Computed values

orthorhombic samarium chromite (SmCrO3) in Pnma, no. 62 / revTPSS / vL 6.56 km s⁻¹ / shear wave velocity 3.54 km s⁻¹ / θ_Debye 522 K
wurtzite zinc(II) sulfide in P63mc, no. 186 / PBE+D3 / cell length a 3.795 angstrom / c lattice constant 6.233 angstrom [expt.: a = 3.811, c = 6.234 Å (wurtzite, from (10-10) surface unit mesh, LEED intensity analysis)]
β-silver(I) iodide / revPBE / calculated minimum direct band gap 1.52 eV [expt.: band gap = 2.8 eV (wurtzite, 300 K)]
tetragonal tungsten(VI) oxytetrachloride (WOCl4) in I4, no. 79 / DFT (LDA) (remark: without LO-TO splitting) / highest Γ-point phonon frequency 757 cm⁻¹
orthorhombic Cu2Cs3I5 in Pnma, no. 62 / vdW-DF2 / atomic volume 46.5 Å^3/atom [expt.: volume = 42.57 Å³/atom (diffraction)]
UB4 in P4/mbm / revTPSS / atomic volume 9.5 Å^3/atom [expt.: volume = 9.96 Å³/atom (diffraction)]
cubic potassium trifluorozincate / B3LYP / polycrystalline shear modulus G 35.4 GPa / E_iso 91.8 GPa / isotropic Poisson's ratio 0.296 / stiffness matrix element C11 124 GPa / stiffness matrix element C12 50.7 GPa / stiffness matrix element C13 50.7 GPa [expt.: shear modulus = 39.2 GPa (perovskite, 295 K, Hill average of measured single-crystal constants, ultrasonic pulse), Poisson's ratio = 0.289 (perovskite, 295 K, Hill average of measured single-crystal constants, ultrasonic pulse), C11 = 134.5 GPa, C12 = 52.7 GPa]
NaI in Fm-3m / PBE+D3 / vL 2.92 km s⁻¹ / shear wave velocity 1.65 km s⁻¹ / θ_Debye 169 K [expt.: longitudinal speed of sound = 2.731 km/s (NaCl structure, polycrystal, derived from elastic constants and density, VRH average), transverse speed of sound = 1.518 km/s (NaCl structure, polycrystal, derived from elastic constants and density, VRH average), Debye temperature = 164 K (cubic, single crystal)]
AuTeI in P21/c, on the r2SCAN+rVV10 structure / an optimally tuned hybrid with spin-orbit coupling / calculated energy band gap 1.34 eV [expt.: optical gap = 0.9 eV (approximate value, spectral reflectance)]
rocksalt thorium mononitride in Fm-3m, no. 225 / DFT (r2SCAN) / cell length a 5.170 angstrom [expt.: a = 5.16 Å (NaCl type)]
orthorhombic potassium thioantimonate / r2SCANh (remark: without LO-TO splitting) / highest Γ-point phonon frequency 386 cm⁻¹ [expt.: highest zone-centre phonon = 390 cm⁻¹ (powder, Raman)]
pyrite cobalt disulfide / MS2 / local spin moment on Co 1.00 μB [expt.: ordered moment = 0.9 μB (pyrite type, for Co, neutron diffraction and NMR)]
cubic In3Ce in Pm-3m, no. 221 / DFT-PBE / ΔEf -0.42 eV atom⁻¹ [expt.: formation enthalpy = -47.88 kcal/mol (AuCu3 type, 298 K, DTA)]
HoPO4 in I41/amd / HSEsol (remark: the highest of several in any direction) / longitudinal-optical (LO) phonon frequency at the Brillouin zone center 1222 cm⁻¹
dhcp La in P63/mmc / r2SCAN+D3 / stiffness matrix element C33 49.1 GPa / stiffness matrix element C44 12.1 GPa / stiffness matrix element C66 12.4 GPa
orthorhombic diarsenic pentoxide (As2O5) in P212121, no. 19 / revPBE / ΔEf -0.89 eV atom⁻¹ [expt.: formation enthalpy = -221.1 kcal/mol (298 K)]
monoclinic InKSe2 in C2/c, no. 15 / optB88-vdW / cell length a 11.542 angstrom / b-axis lattice constant 11.525 angstrom / c lattice constant 15.643 angstrom / lattice angle β 99.86 degrees
orthorhombic cesium tetrachlorocuprate(II) (Cs2CuCl4) in Pnma, no. 62 / r2SCAN+rVV10 / B0 17 GPa [expt.: bulk modulus = 15 GPa]
HoIr in Pm-3m / optB88-vdW (remark: 4f moments left out) / magnetization M 0.00 Bohr magnetons per atom
MAX-phase GaTi2N / DFT (LDA) / stiffness matrix element C33 316 GPa / stiffness matrix element C44 136 GPa / stiffness matrix element C66 122 GPa
rutile chromium dioxide in P42/mnm, no. 136 / r2SCANh / calculated energy band gap 0.00 eV
trigonal magnesium bromide (MgBr2) in P-3m1, no. 164 / hybrid DFT (HSE06) / ΔEf -1.66 eV atom⁻¹ [expt.: formation enthalpy = -524.2 kJ/mol, or -1.811 eV/atom (powder, 298 K, solution calorimetry)]
orthorhombic AlLa in Cmcm, no. 63 / r2SCANh / cell length a 9.452 angstrom / b-axis lattice constant 7.809 angstrom / c lattice constant 5.757 angstrom
rhombohedral CrSc3O6 in R-3, no. 148 / optB86b-vdW (remark: without LO-TO splitting) / highest Γ-point phonon frequency 676 cm⁻¹
cubic boron phosphide / hybrid DFT (HSE06) / polycrystalline shear modulus G 175 GPa / E_iso 394 GPa / isotropic Poisson's ratio 0.123 / stiffness matrix element C11 366 GPa / stiffness matrix element C12 78.2 GPa / stiffness matrix element C13 78.2 GPa [expt.: shear modulus = 136 GPa, Young's modulus = 324 GPa, Poisson's ratio = 0.19, C11 = 315 GPa (293 K), C12 = 100 GPa (293 K)]
GdC2 in I4/mmm / PBE+D3 (remark: in its own antiferromagnetic order) / magnetization M 0.00 Bohr magnetons per atom
hexagonal GaTi2 in P63/mmc, no. 194 / LAK / local spin moment on Ti 1.25 μB
PbCl2-type thorium(IV) sulfide in Pnma, no. 62 / r2SCAN-L / cell length a 7.281 angstrom / b-axis lattice constant 4.296 angstrom / c lattice constant 8.656 angstrom [expt.: a = 7.267, b = 4.273, c = 8.615 Å (diffraction, on the paper's own axes)]
otavite (cadmium carbonate) in R-3c, no. 167 / RPBE, Reuss's bound, as under hydrostatic pressure / B0 72 GPa [expt.: bulk modulus = 97 GPa (calcite structure, powder, 300 K, high-pressure energy-dispersive XRD)]
BiCuOSe in P4/nmm / revPBE / atomic volume 18.2 Å^3/atom
LuFe2O4 in R-3m / rev-vdW-DF2 / local spin moment on Fe 3.33 μB
monoclinic CuBaB2O5 in C2, no. 5, at the r2SCAN+D4 geometry / hybrid DFT (HSE06) (remark: on the structure from r²SCAN+D4) / high-frequency dielectric constant 2.95